First-principles data

Compound & Space group & Case & Method & Volume per atom [Å³ per atom] & experiment \\
\hline
orthorhombic MgY2NiAg & Cmmm & (100) plane strained biaxially by +3% & DFT-PBEsol & 22 & - \\
Pb3Ge3WO12 & R3 & - & DFT-PBEsol & 17 & - \\
Sb4P3I3 & Pm & at 3 GPa & DFT-PBEsol & 26 & - \\
cubic MnAs & F-43m & - & optB88-vdW & 22 & MnAs (Pnma): volume = 16.73 Å³/atom (diffraction) \\
B1 LiBr & - & - & DFT-r2SCAN & 20 & volume = 20.81 Å³/atom (diffraction) \\
B2 NbRu & - & - & DFT-PBEsol & 15 & volume = 16.14 Å³/atom (diffraction) \\
hexagonal Hf3CN2 & P6_322 & (0001) plane strained biaxially by +2.4% & DFT-r2SCAN & 12 & - \\
hexagonal BN & - & - & rev-vdW-DF2 & 9 & volume = 9.04 Å³/atom (diffraction) \\
LiZnSb & P63mc & -1.2% uniaxial strain along [010] & DFT (LDA) & 19 & - \\
Ba2CaOsO6 & Fm-3m & +1.5% biaxial strain in the (111) plane & DFT-PBEsol & 15 & unstrained Ba2CaOsO6 (Fm-3m): volume = 14.60 Å³/atom (diffraction) \\
tetragonal KLaHf2Se6 & P4/mmm & P = 8 GPa & PET-OMAD-S (machine-learned potential) & 25 & - \\
monoclinic ordered In0.4Ga0.6P0.4As0.6 & Cm & (010) plane strained biaxially by +1.5% & DFT-PBEsol & 24 & - \\
AlB2-type TaB2 & - & (0001) plane strained biaxially by +1.5% & PET-OMat-S (machine-learned potential) & 9 & unstrained TaB2 (P6/mmm): volume = 8.93 Å³/atom (diffraction) \\
tetragonal ordered Hf0.5Zr0.5O2 & P-4m2 & (001) plane strained biaxially by +0.8% & PET-MAD-S 1.6 (machine-learned potential) & 11 & - \\
orthorhombic ZrSi & Cmmm & input geometry: Pmm2, No. 25 & PW91 & 18 & ZrSi (Cmcm): volume = 17.49 Å³/atom (diffraction) \\
orthorhombic InAl2Sb2As & Imm2 & - & PET-OMAD-S (machine-learned potential) & 29 & - \\